[r²SCAN+D4] Cd4HgS3Te2 [Cm], neutral Cd vacancy (next to 3 S and 1 Te), 30-atom cell, from the pure elements: defect formation energy = 3.46 eV
[DFT (PBEsol)] MnAgIn₂Se₂S₂ [No. 42]: mean separation ⟨d⟩ between sulfur and its 4 closest neighbors = 2.491 Å
[r2SCAN meta-GGA] Al2AsSb [R-3m]: polycrystalline transverse sound velocity = 2.747 km s⁻¹, Debye temperature from elastic wave velocities = 331.9 K
[MACE-MPA-0 (machine-learned potential)] Y₂C₃N₆ [No. 167]: V/N = 16.3 Å^3/atom
[r²SCAN+rVV10] WReO₆ [No. 38] (remark: doubtful: it includes the strain energy of another functional's geometry): ΔEf = -1.88 eV atom⁻¹
[r²SCAN+SOC] Na2AcBiSe4 [P2/m], neutral Bi-on-Ac antisite, 32-atom cell, from the pure elements (remark: doubtful: it includes the strain energy of another functional's geometry): defect formation energy = 4.88 eV
[r²SCAN+SOC] Sn₃Ge₄(001) surface [No. 12], 12.8 Å film, hydrogen-capped (remark: doubtful: it includes the strain energy of another functional's geometry): surface formation energy with respect to the bulk and H₂ molecules = 0.486 J/m²
[DFT-LDA] Ti₄FeNi(100) surface [No. 65], 8.4 Å film: electron work function = 3.97 eV
[WC] GaBAl₃N₅ [No. 8]: electron effective mass m* = 0.38 m_0
[HSE06 hybrid DFT] NbMo₂Al₈, (100)-oriented slab, about 14 Å thick (on the ordered crystal's own axes), with Co for the outermost Al: calculated bandgap energy = 0.00 eV
[r²SCAN+D3(BJ)+SOC] HfIr₂In [No. 139]: average DOS within approximately ±0.2 eV of the Fermi level = 0.220 states/eV per atom, average band velocity magnitude at EF = 8.761 10⁵ m/s
[DFT (PBEsol)] D019 Fe3Sn [P63/mmc], Si substituting for Sn, 16.7% Si: average DOS within approximately ±0.4 eV of the Fermi level = 0.807 states/eV per atom, spin polarisation near the Fermi level = -29.47 %, net magnetic moment of the simulation cell (spin only) = 38.54 μ_B, max. atomic spin moment ms = 2.205 μ_B
[BLYP] SnZn₂Sb₂(100) surface [No. 108], 12.5 Å film: electron work function = 4.46 eV
[PET-OMAD-S (machine-learned potential)] Mg₂TiIr₅B₂ [No. 127], C_B, 1 in 8: energy of substitution = 2.39 eV
[DFT (PBEsol)] Ti₂RuCoSi₂(100) surface [No. 31], 7.6 Å film: electron work function = 4.50 eV
[r2SCAN meta-GGA] PtPd3Se8 [C2/m], neutral Se-on-Pd antisite (site 2 of 2), 36-atom cell: average DOS within approximately ±0.4 eV of the Fermi level = 0.329 states/eV per atom
[GAM] K₄FeOsRu₂O₁₂ [No. 160] (remark: doubtful: it includes the strain energy of another functional's geometry): ΔH_mix relative to K₂FeRuO₆ (R3̄m) and K₂OsRuO₆ (R3̄m) = -73.52 meV per atom
[DFT (PBEsol)] Y₅Sc₃As₈ [No. 166], Va_As⁰ (next to 3 Sc and 3 Y), 32-atom cell: calculated energy gap between occupied and unoccupied states = 0.000 eV
[HISS] AuIn₈(100) surface [No. 139], 14.7 Å film (remark: doubtful: it includes the strain energy of another functional's geometry): surface energy γ = 0.43 J/m²
[PET-MAD-S 1.6 (machine-learned potential)] Ir5Pt [P4/mmm]: C44 = 178.5 GPa, Poisson's ratio (Voigt–Reuss–Hill average) = 0.252, longitudinal wave speed cL in a polycrystal = 4.684 km s⁻¹, polycrystalline transverse sound velocity = 2.697 km s⁻¹, Debye temperature from elastic wave velocities = 366.2 K
[HSE06 hybrid DFT] Sn₄OF₆ [No. 19]: unit-cell parameter a = 5.084 Å, b = 11.04 Å, unit-cell parameter c = 16.56 Å, mass per unit volume = 4.321 g cm⁻³, ⟨dNN⟩ = 2.084 Å, min. internuclear distance = 2.070 Å [observed: a = 4.94 Å (single crystal, single-crystal X-ray diffraction, on the paper's own axes)]
[r²SCAN+SOC] Hf₂ZrIrAu₂Al₃ [No. 38], Va_Au⁰, 36-atom cell: average DOS within approximately ±0.4 eV of the Fermi level = 0.502 states/eV per atom
[r2SCAN meta-GGA] Ba2Ag2CoO2Se2 [I4/mmm], (100) surface, 4.0 Å film: surface energy γ = 0.76 J/m²
[r²SCAN+SOC] YScCu [No. 129]: average DOS within approximately ±0.2 eV of the Fermi level = 1.171 states/eV per atom